First-principles data

orthorhombic TmPS (space group Pnma, orthorhombic) | r2SCAN shifted to the HSE06 gap | refractive index at long wavelengths: 3.38 | electronic permittivity: 11.4 | refractive index at 589 nm: 3.81 | birefringence at long wavelengths: 0.596 | birefringence at 589 nm: 0.959 | onset of direct absorption at 1 per μm: 0.57 eV
orthorhombic intermetallic Sc3CuZn (space group Cmcm, orthorhombic) | DFT-r2SCAN | states at the Fermi level: 0.67 per eV per atom
cubic dysprosium gallium garnet (Dy3Ga5O12) (space group Ia-3d, cubic) | DFT-r2SCAN | volume: 11.5 Å³ per atom [experimental value: volume 11.65 Å³/atom (300 K, diffraction)]
rhombohedral RbPrSeS (space group R3m, rhombohedral) | DFT-HSE06 (remark: 4f levels left out) | calculated band gap: 2.81 eV
monoclinic intermetallic La2Pd2Cu3 (space group C2/m, monoclinic) | DFT-r2SCAN | energy of formation: -0.46 eV per atom
tetragonal intermetallic MgAuZn2 (space group I-4m2, tetragonal) | DFT-r2SCAN | absorption of a small sphere in water (400 to 700 nm): 8.0 μm²/μm³ | absorption of a small sphere in water (700 to 1350 nm): 1.9 μm²/μm³
tetragonal niobium copper germanide (Nb5Cu4Ge4) (space group I4/m, tetragonal) | DFT-r2SCAN | interband ε2 (3 eV): 17 | interband ε2 (5 eV): 11
SrLaAuSe3 (space group Pnma) | r2SCAN+rVV10 | nearest neighbours (Au–Se): 2.58 Å | nearest neighbours (La–Se): 3.01 Å | nearest neighbours (Sr–Se): 3.13 Å
AlF3 (space group Pm-3m) | DFT-r2SCAN | gap slope with pressure: 53.7 meV/GPa | calculated gap slope with log volume: -7.33 eV | calculated least direct gap slope with log volume: -8.25 eV | hydrostatic bulk modulus: 136 GPa [experimental value: AlF3 (R-3c): bulk modulus 53.06 GPa (powder, 295 K, diamond-anvil X-ray diffraction)]
CsAg2MoBr8 (space group P-1) | r2SCAN+U+rVV10 | electron density of states mass: 2.7 m_e | effective density of conduction states at 300 K: 1.1e+20 per cm³ | distance to the next conduction band of its spin: 2.81 eV | distance to the conduction bottom of the other spin: 0.01 eV | hole mass: 2.8 m_e | hole density of states mass: 3.5 m_e
orthorhombic gold copper silicide (Au2CuSi) (space group Imm2, orthorhombic) | DFT-r2SCAN | states at the Fermi level per eV per atom of its element (Au 5d): 0.098 | states at the Fermi level per eV per atom of its element (Cu 3d): 0.070 | states at the Fermi level per eV per atom of its element (Si 3p): 0.45
VO (space group Pmmn) | DFT-HSE06 | sizes of the largest moments within atomic spheres (V): 2.17 μB
monoclinic C3H16As2N2O8 (space group C2/c, monoclinic) | r2SCAN+rVV10 | energy above hull: 102 meV/atom | cohesive energy: 3.95 eV/atom | density: 2.32 g/cm³
orthorhombic intermetallic Ca4PtGa3 (space group Pmm2, orthorhombic) | DFT-r2SCAN | resistivity times mean free path along worst axis: 55.0 ×10⁻¹⁶ Ω m²
rhombohedral intermetallic Ce2Co15Ga2 (space group R-3m, rhombohedral) | DFT-r2SCAN | states at the Fermi level: 0.71 per eV per atom
orthorhombic intermetallic ScZrGa4 (space group Imm2, orthorhombic) | DFT-r2SCAN | bulk modulus: 105 GPa
CeBi2MnO6 (space group R3) | r2SCAN+U | magnetisation: 0.39 T
orthorhombic SnSiP (space group Cmcm, orthorhombic) | r2SCAN+rVV10 | wavelength (dip in reflectance): 530 nm | reflectance (dip in reflectance): 44 %
rhombohedral GdH2Cl (space group R-3m, rhombohedral) | DFT-HSE06 | calculated band gap: 2.54 eV
orthorhombic YBi2SbO8 (space group Cmmm, orthorhombic) | DFT-r2SCAN | plasma frequency: 2.01 eV | rms Fermi velocity: 3.77 ×10⁵ m/s | resistivity times mean free path: 47.9 ×10⁻¹⁶ Ω m² | lowest plasma frequency: 0.85 eV | highest plasma frequency: 2.53 eV | resistivity times mean free path along best axis: 30.2 ×10⁻¹⁶ Ω m²
Ag5ZnGa (space group P4/mmm) | DFT-r2SCAN | energy of formation: 0.08 eV per atom
tetragonal intermetallic Ba2AgZn3Sn4 (space group P-4m2, tetragonal) | DFT-r2SCAN | states at the Fermi level: 0.28 per eV per atom
rhombohedral Na2SiTeO6 (space group R3, rhombohedral) | DFT-r2SCAN | nearest neighbours (Si–O): 1.79 Å | nearest neighbours (Te–O): 1.92 Å | nearest neighbours (Na–O): 2.26 Å
monoclinic rubidium cerium magnesium sulfide (Rb2Ce2MgS6) (space group C2/m, monoclinic) | r2SCAN+rVV10 | distance to the next valence band: 0.00 eV